Computed values

La2AlGaO6 (space group R-3); LDA (remark: doubtful); direction-averaged hole mass mh (harmonic mean) 1.601 m₀
Hg4Mg3Se2Te5 (space group R3m); PET-OMat-S (machine-learned potential) (remark: without LO-TO splitting); highest Γ-point phonon frequency 280 cm⁻¹
CuGa2AsS2 (space group I-4m2), +2% uniaxial strain along [100], other dimensions held; HISS; calculated band gap 1.6 eV
LiYSn2 (space group I4/mmm); r²SCAN; ΔHf -0.6 eV per atom
B2PAs (space group P-4m2), at 8 GPa; HSE; calculated band gap 1.8 eV
AuSbS2 (space group Pnma); HSE06+D3(BJ); ΔHf -0.1 eV per atom
La2InSbTe6 (space group Cm); LDA; ΔHf -0.8 eV per atom
CdGePAs (space group I212121); B3PW91; calculated band gap 1.3 eV
yttrium vanadate (space group I41/amd), at 1.5 GPa; HSE; calculated smallest direct gap 4.463 eV [experiment: YVO4 (zircon, I41/amd) at ambient pressure: band gap = 3.8 eV (single crystal, optical absorption and reflectance)]
La2Cr2O3Se2 (space group I4/mmm); r²SCAN (remark: not the ground state); atomic volume 18 Å3/atom
SrAg4Sb2 (space group R-3m); GGA-PBEsol; a 4.682 angstrom; c 24.84 angstrom; density 8.054 g/cm³; nearest-neighbor distance averaged over all atoms 2.862 angstrom [experiment: a = 4.74, c = 25.029 Å (trigonal CaCu4P2-type, hexagonal setting, X-ray diffraction)]
Sc2Cd (space group P63/mmc); r²SCAN; lowest zone-centre optic mode frequency (negative when imaginary) 80.97 cm⁻¹
PtIr2Cu3 (space group P-6m2); MACE-MPA-0 (machine-learned potential); polycrystalline shear modulus in the Voigt-Reuss-Hill approximation 77.97 GPa; Hill Young's modulus EH 208.9 GPa; elastic stiffness c11 384.7 GPa; elastic stiffness c12 202.8 GPa; elastic stiffness c13 126.7 GPa; elastic stiffness c33 308.7 GPa
BaSrAlTaO6 (space group F-43m); GGA-PBEsol; ΔHf -3.2 eV per atom
Ba3SrGe2S8 (space group Pm), on the lattice of Ba3SrGe2Se8; HSE; calculated smallest direct gap 3.519 eV
PdAg3 (space group Pm-3m); PBEsol+SOC; ΔHf 0.0 eV per atom
Y2Cu2In (space group Immm); GGA-PBEsol; B0 82 GPa
ZrAgGa (space group P63/mmc); HISS; average DOS within approximately ±0.4 eV of the Fermi level 0.547 states/eV per atom
Ir2In2B (space group Immm); AM05 (remark: doubtful: it includes the strain energy of another functional's geometry); ΔHf -0.2 eV per atom
NaLi2O9 (space group Imm2); GGA-PBEsol; B0 38 GPa
GaAl2P3 (space group P3m1), at 8 GPa; HSE; calculated band gap 2.1 eV
W3Te (space group Pm-3n); r²SCAN; atomic volume 17 Å3/atom
Sr2Y2NaAgSe6 (space group Amm2); MACE-MPA-0 (machine-learned potential); ΔHf -1.6 eV per atom
η-AuSn4 (space group Ccce), +1.6% biaxial strain in the (001) plane; AM05; average DOS within approximately ±0.2 eV of the Fermi level 0.460 states/eV per atom; elastic strain energy 3.753 meV atom⁻¹; average in-plane normal stress (+ tensile, − compressive) 1.360 GPa